orthorhombic VNi4Ir (space group Cmcm) by DFT-r2SCAN → computed energy gap 0.00 eV
orthorhombic Fe14IrZn (space group Cmmm) by DFT-r2SCAN → computed energy gap 0.00 eV
CrNbO4 (space group I41md) by DFT-HSE06 → computed energy gap 3.58 eV [experiment: CrNbO4 (alloy, P42/mnm): band gap 2.39 eV (UV-vis diffuse reflectance)]
orthorhombic Zr4Ni3Pt (space group Pmm2) by DFT-r2SCAN → computed energy gap 0.00 eV
monoclinic Hf2ON2 (space group P21/c) by DFT-HSE06 → computed energy gap 3.31 eV
orthorhombic YbIn2S4 (space group Cccm) by DFT-r2SCAN → computed energy gap 0.06 eV
monoclinic C5H8IN3 (space group P21/c) by r2SCAN+rVV10 → computed energy gap 2.07 eV
rhombohedral LiTl3U3S8 (space group R-3m) by r2SCAN+rVV10 → computed energy gap 0.48 eV
tetragonal Ba2Pt3CuZn4 (space group P-4m2) by DFT-r2SCAN → computed energy gap 0.00 eV
triclinic NaAg2SbCl8 (space group P-1) by DFT-HSE06 → computed energy gap 1.49 eV
orthorhombic C6H10O2S (space group Pnma) by DFT-HSE06 → computed energy gap 5.85 eV
trigonal Sr9Sn3N2 (space group P-3m1) by DFT-HSE06 → computed energy gap 0.00 eV
cubic Ca3Zn3Te2O12 (space group Ia-3d) by DFT-HSE06 → computed energy gap 4.23 eV
triclinic C2H14F4N2O2V (space group P-1) by DFT-HSE06 → computed energy gap 4.44 eV
Cu2CoSeO6 (space group C2/c) by r2SCAN+U → computed energy gap 1.30 eV
CsYCo2Br8 (space group C2/m) by DFT-HSE06 → computed energy gap 3.76 eV
orthorhombic MnInAlS4 (space group Imma) by DFT-r2SCAN → computed energy gap 0.48 eV
monoclinic NaFeCl5 (space group C2/c) by DFT-HSE06 → computed energy gap 1.09 eV
monoclinic NaY(CO3)2 (sodium yttrium carbonate) (space group C2/c) by DFT-HSE06 → computed energy gap 6.07 eV
monoclinic C4HBr2NO2 (space group P21/c) by r2SCAN+rVV10 → computed energy gap 2.13 eV
triclinic NaI·2H2O (space group P-1) by DFT-HSE06 → computed energy gap 4.94 eV
cubic Zn4Be3Si3O12S (space group P-43n) by DFT-HSE06 → computed energy gap 5.85 eV
Sr3TbRhO6 (space group R-3c) by DFT-HSE06 (remark: 4f levels left out) → computed energy gap 4.04 eV
triclinic Ni2RhS4 (space group P-1) by DFT-HSE06 → computed energy gap 0.00 eV
orthorhombic Ba2Pd5As3 (space group Ibam) by DFT-r2SCAN → computed energy gap 0.00 eV
tetragonal Ce2BiSbTe2 (space group P-4m2) by r2SCAN+rVV10 → computed energy gap 0.00 eV
triclinic V6O5F19 (space group P1) by DFT-HSE06 → computed energy gap 3.57 eV
monoclinic Co2Nb4MoSe12 (space group C2/m) by DFT-HSE06 → computed energy gap 0.00 eV
triclinic Na2CdPdCl6 (space group P1) by r2SCAN+rVV10 → computed energy gap 1.40 eV
triclinic In2O(PO4) (space group P-1) by GW (G₀W₀@r2SCAN) → computed energy gap 4.06 eV
monoclinic La6RhP2S3 (space group C2/m) by r2SCAN+rVV10 → computed energy gap 0.00 eV
tetragonal YZrCu4Si4 (space group P4/mmm) by DFT-r2SCAN → computed energy gap 0.00 eV